compound  symmetry  experiment  functional  V/N [Å³/atom]
ZnHg3Te4  P-43m  -  DFT (PBEsol)  32.9
BiSbCr2O6  R3  -  DFT (PBE)  12.8
Si$_{2}$CGe  R3m, rhombohedral  -  MACE-MPA-0 (machine-learned potential)  15.7
tantalum niobium phosphide TaNb$_{2}$P$_{3}$  P$\bar{6}$m2, hexagonal  -  DFT (PBE)  16.0
copper silver oxide CuAg$_{3}$O$_{2}$  R$\bar{3}$m, rhombohedral  -  DFT (PBE)  17.2
Ga$_{4}$Al$_{2}$P$_{3}$N$_{3}$  C222, orthorhombic  -  DFT (PBEsol)  15.0
InAl$_{2}$GaAs$_{3}$Sb  Cm, monoclinic  -  r2SCAN meta-GGA  25.7
zirconium tin oxide ZrSnO$_{4}$  P2$_{1}$/c, monoclinic  -  PET-OMAD-S (machine-learned potential)  11.4
SiO$_{2}$  C222$_{1}$, orthorhombic  volume 15.08 Å³/atom (diffraction)  r2SCAN meta-GGA  14.9
Cd$_{3}$ZnSe$_{2}$Te$_{2}$  Cmm2, orthorhombic  -  DFT (PBE)  31.0
SnPb$_{3}$C$_{2}$Ge$_{2}$  P3m1, trigonal  -  DFT (PBE)  25.2
Ga$_{2}$Al$_{2}$NAsP$_{2}$  Cm, monoclinic  -  GFN1-xTB (tight binding)  19.3
Mg2In3GaO8  R-3m  -  SevenNet-l3i5 (machine-learned potential)  12.7
B2 TiZn  Pm$\bar{3}$m, cubic  -  MACE-MPA-0 (machine-learned potential)  15.5
ThScAs2  P4/mmm  -  rev-vdW-DF2  24.5
Al2AsSb  Cm  -  DFT (PBEsol)  26.0
Hf$_{2}$SiGeO$_{8}$  Immm, orthorhombic  -  MACE-MPA-0 (machine-learned potential)  10.7
Ta5In3  Im-3m  -  PET-OMAD-S (machine-learned potential)  18.5
Ba$_{2}$SrZrSn$_{2}$O$_{9}$  P3m1, trigonal  -  rigid-ion Morse (force field)  14.1
tungsten molybdenum oxide W$_{3}$MoO$_{12}$  P4/mmm, tetragonal  -  DFT (PBEsol)  13.8
Zr4C3N  Pm-3m  -  rev-vdW-DF2  12.7
α-ZnCl$_{2}$  -  ZnCl2 (P21/c): volume 25.33 Å³/atom (diffraction)  AM05  27.8
WAu intermetallic  Pm$\bar{3}$m, cubic  -  DFT (PBE)  16.9
AlInB$_{4}$N$_{3}$P$_{3}$  Cm, monoclinic  -  DFT (PBEsol)  11.1
potassium silver oxide KAgO$_{2}$  P2$_{1}$/c, monoclinic  -  DFT (PBEsol)  15.0
V$_{12}$SnGeSi$_{2}$  Fm$\bar{3}$, cubic  -  DFT (PBEsol)  13.3
zinc cadmium vanadium oxide ZnCdV$_{2}$O$_{7}$  C2, monoclinic  -  PET-OMat-S (machine-learned potential)  13.8
zirconium nitride ZrN  P6$_{3}$/mmc, hexagonal  ZrN (Fm-3m): volume 11.99 Å³/atom (diffraction)  PET-OMAD-S (machine-learned potential)  12.3
3C-GaP  -  volume 20.24 Å³/atom (diffraction)  GFN1-xTB (tight binding)  22.5
zinc hafnium oxide ZnHfO$_{3}$  R3c, rhombohedral  -  SevenNet-l3i5 (machine-learned potential)  11.9
CoCuAl intermetallic  F$\bar{4}$3m, cubic  -  DFT (PBEsol)  13.7
TaNbP2  Pmm2  -  r2SCAN meta-GGA  15.8